First-principles data

Task: estimate the DD-r2SCANH result for CaBeF4 (calcium beryllium fluoride) (space group #63).
Answer: calculated band gap 14.06 eV

Q: What does PBE give for LuHfIr2Ge (lutetium hafnium iridium germanide) (space group #44)?
A: The calculated band gap is 0.00 eV.

Task: estimate the HSE06 result for BaTi2N2Se2 (space group Immm).
Answer: calculated band gap 0.78 eV

Q: What does r2SCAN give for ScOF (space group #109)?
A: The calculated band gap is 5.07 eV.

Q: What does PBE give for Cs6TlTe2 (cesium thallium telluride) (space group #71)?
A: The calculated band gap is 0.62 eV.

Task: estimate the HSE06 result for YBi2O4Cl (space group #123).
Answer: calculated band gap 2.40 eV
When it is measured, the band gap is 2.5 eV (powder, diffuse reflectance).

Task: estimate the r2SCAN result for (H3O)Cs2HSeO4(SeO4)·H2O (space group #1).
Answer: calculated band gap 4.84 eV

Task: estimate the DD-r2SCANH with spin-orbit coupling result for KBaAs (space group P63/mmc).
Answer: calculated band gap 1.47 eV